Simulation summary

MgSn2CoO4 [Pm, monoclinic]; PBEsol; formation energy: -1.31 eV/atom
MnP-type PdSi [Pnma]; PBE; volume: 15.1 Å³/atom [experimental value: volume 14.51 Å³/atom (diffraction)]
W2Se3S [Pm]; HSE06@PBE; calculated band gap: 1.41 eV
InGaNBi [P3m1, trigonal]; LDA; density of states within about 0.2 eV of the Fermi level: 0.204 states/eV per atom; mean Fermi velocity: 9.379 10⁵ m/s
ordered Mg0.25Cd0.75Se0.5Te0.5 [P3m1, trigonal]; AM05; calculated band gap: 0.61 eV
CsBa2AsCl2 [P-6m2], +2.25% uniaxial strain along [11-20], other dimensions held; HSE06@PBE; calculated smallest direct gap: 1.626 eV
ordered Hf0.25Zr0.25Ti0.5GeSi [C222, orthorhombic], under uniaxial strain of +0.75% in the [010] direction; PBEsol; density of states within about 0.4 eV of the Fermi level: 0.357 states/eV per atom; energy relative to the unstrained cell: 0.733 meV/atom; uniaxial stress, positive in tension: 2.475 GPa
MoPdGe [P4/nmm]; PBEsol; formation energy: -0.13 eV/atom
TiTaCoAl [Pmmm, orthorhombic]; PET-OMat-S (machine-learned potential); volume: 14.9 Å³/atom
SnC [P63/mmc]; PBEsol; elastic constant C44: 78.53 GPa
Ba3SrTa2O9 [P-3m1, trigonal], biaxial ε_∥ = -1.6%, (11-20) plane; PBEsol; strain normal to the (11-20) plane: 1.213 %
ordered Si0.5Ge0.5 [Pnma, orthorhombic]; MACE-MPA-0 (machine-learned potential); volume: 21.9 Å³/atom
NiAuSn6Bi2 [C2, monoclinic], biaxial ε_∥ = -2.25%, (010) plane; rev-vdW-DF2; density of states within about 0.2 eV of the Fermi level: 0.437 states/eV per atom
Bi2ScLuO6 [P3m1, trigonal]; PBE; volume: 14.0 Å³/atom
TiSn2GeO8 [Cmm2, orthorhombic]; SevenNet-0 (machine-learned potential); formation energy: -2.00 eV/atom
Al2PAs [R3m]; PBE; lowest optical phonon at the zone centre (negative if imaginary): 90.31 cm⁻¹; mean electronic relative permittivity: 8.793; long-wavelength refractive index (mean over directions): 2.965; birefringence (extraordinary less ordinary index): -0.002